First-principles data

| formula | space group | system | theory | remark | result | experimental value |
|---|---|---|---|---|---|---|
| Be2Cd3STe4 | Imm2, No. 44 | at 2 gigapascals | PBEsol | doubtful | static dielectric constant 11.0 | - |
| Tl2PBi | I-42d, No. 122 | fixed In2PBi cell | r2SCAN | - | density of states within about 0.2 eV of the Fermi level 0.063 states/eV per atom | - |
| CdHgZn2S4 | P-42m, No. 111 | under +3.6% shear between [110] and [001] | Hartree-Fock+SOC | - | lowest optical phonon at the zone centre (negative if imaginary) 50.56 cm⁻¹ | - |
| Ta2W3Mo2 | R-3m, No. 166 | - | PET-MAD-S 1.6 (machine-learned potential) | - | elastic constant C44 97.05 GPa; Poisson's ratio (Hill average) 0.291; longitudinal speed of sound in a polycrystal 4.534 km/s; transverse speed of sound in a polycrystal 2.461 km/s; elastic Debye temperature 321.9 K | - |
| GeSeTe | C2/m, No. 12 | - | rVV10 | - | volume 28.2 Å³ per atom | - |
| NaC2N2Br | C2/m, No. 12 | - | PET-MAD-S 1.6 (machine-learned potential) | without LO-TO splitting | highest zone-center phonon 2192 cm⁻¹ | - |
| C54 titanium digermanide | - | -1% biaxial strain parallel to (100) | MS-PBEl | - | volume 15.6 Å³ per atom | unstrained TiGe2 (Fddd): volume = 15.97 Å³/atom (diffraction) |
| MgAl2Se4 | I-42m, No. 121 | under biaxial strain of +3% in the (001) plane, other dimensions fixed | LDA | without LO-TO splitting | highest zone-center phonon 394 cm⁻¹ | - |
| Ga4BP5 | R3m | - | PBEsol | - | formation energy -0.26 eV per atom | - |
| CsRb2ReO4 | I-4 | +1.6% biaxial strain in the (001) plane | OFR2 | - | energy relative to the unstrained cell 1.950 meV/atom; mean in-plane stress, positive in tension 0.948 GPa | - |
| BaScSiF | P4/nmm, No. 129 | under biaxial strain of +1.5% in the (100) plane, other dimensions fixed | GW (G0W0 from r²SCAN) | - | calculated smallest direct gap 1.718 eV | - |
| Ca2Ir2AlSi | P4mm | - | PBEsol | without LO-TO splitting | highest zone-center phonon 355 cm⁻¹ | - |
| magnesium selenide | R3m, No. 160 | +1.6% strain along [1-100], no Poisson relaxation | HSE06 | - | calculated smallest direct gap 3.547 eV | unstrained MgSe (zinc blende, F-43m): band gap = 4.05 eV (300 K) |
| 1T-tin(IV) sulfide | - | +1.6% uniaxial strain parallel to [11-20] | r²SCAN+rVV10 | - | calculated smallest direct gap 2.184 eV | unstrained SnS2 (CdI2 type (C6), P-3m1): smallest direct gap = 2.88 eV (direct transition, optical absorption) |
| YRh | P21/m, No. 11 | - | PBEsol+DMFT | - | largest lasting moment of a d shell in the paramagnet 0.035 μB; largest instantaneous moment of a d shell 1.148 μB; mass enhancement of the quasiparticles 1.054 | - |
| Cd5HgTe6 | P31m | - | Stillinger-Weber (force field) | - | bulk modulus 43 GPa | - |
| Hg3S2Se | Imm2, No. 44 | fixed Cd3S2Se cell | PBEsol | without LO-TO splitting | highest zone-center phonon 284 cm⁻¹ | - |
| MgFePt2 | P4/mmm, No. 123 | +1% biaxial strain parallel to (001) | r²SCAN+SOC | - | density of states within about 0.2 eV of the Fermi level 0.532 states/eV per atom; largest spin moment on one atom 3.366 μB; largest orbital moment on one atom, in size 0.057 μB | - |
| Mo3S5Te | P3m1 | - | GFN1-xTB (tight binding) | doubtful: it relaxed to a cell whose proportions differ from the given one's by over 8% | lowest optical phonon at the zone centre (negative if imaginary) 26.21 cm⁻¹ | - |
| Cu2S | C2/m | - | rVV10 | - | volume 15.4 Å³ per atom | Cu2S (P43212): volume = 15.02 Å³/atom (diffraction) |
| BaZnO2 | P3121 | - | optB86b-vdW | - | volume 16.8 Å³ per atom | volume = 17.00 Å³/atom (diffraction) |
| HfNi3 | Pm-3m, No. 221 | - | PBEsol | without LO-TO splitting | highest zone-center phonon 244 cm⁻¹ | - |
| Ba2Mg2As2O | I4/mmm, No. 139 | - | HSE06 | - | lowest optical phonon at the zone centre (negative if imaginary) 70.40 cm⁻¹ | - |
| YCo2BSi | I4mm, No. 107 | - | PBEsol | - | phonon-limited resistivity at 300 K 12.1 μΩ cm | - |